r²SCAN predicts that Bi$_2$ScAlO$_6$ [P4/mmm] (pressurized to 16 GPa) has a calculated band gap E$_g$ of 1.6 eV.
PBEsol0 gives Mg$_2$TiHfO$_6$ [R3] (in the Mg$_2$TiGeO$_6$ lattice) a calculated band gap E$_g$ of 6.4 eV.
GGA-PBE gives In8SeSTe6 [Cmm2] (at 2 GPa) a calculated band gap E$_g$ of 0.0 eV.
HSE06@PBE gives WMoTe$_4$ [P-6m2] ((0001) plane strained biaxially by +1.5%, remaining dimensions unchanged) a calculated band gap E$_g$ of 1.1 eV.
WC gives SiGe [Pmna] (-1% biaxial strain parallel to (001)) a calculated band gap E$_g$ of 0.3 eV. Experimentally, Si0.5Ge0.5 (alloy, amorphous) has an optical gap of 1.45 eV (film, hydrogenated a-Si,Ge:H, about 50 at.% Ge, glow discharge, Tauc plot).
HSE06@PBE predicts that GeBi$_2$Sb$_2$Se$_7$ [P3m1] (+0.5% biaxial strain parallel to (0001)) (remark: doubtful: the step to a band edge, which was taken from another method's bands, may not hold here) has a calculated band gap E$_g$ of 0.3 eV.
LAK gives Pb$_2$BiTaO$_6$ [R-3] a calculated band gap E$_g$ of 2.4 eV.
HSE predicts that defect chalcopyrite CdAl$_2$Te$_4$ [I-4] (-3% biaxial strain parallel to (001)) has a calculated band gap E$_g$ of 2.1 eV.
PBE0@PBE gives Al$_4$TeSe$_2$S [P3m1] (in the Ga$_4$TeSe$_2$S lattice) a calculated band gap E$_g$ of 2.0 eV.
HSE predicts that ScNiBi [F-43m] (in the ScNiSb lattice) has a calculated band gap E$_g$ of 0.3 eV.
LDA (VWN) predicts that hexagonal diamond (C) has a calculated band gap E$_g$ of 3.1 eV. When C (diamond, Fd-3m) is measured, the band gap is 5.47 eV.
HSE06+D3(BJ) gives InSe [Pnnm] a calculated band gap E$_g$ of 0.9 eV. Measurements on InSe (phase not stated) find a band gap of 1.2 eV (direct, bulk).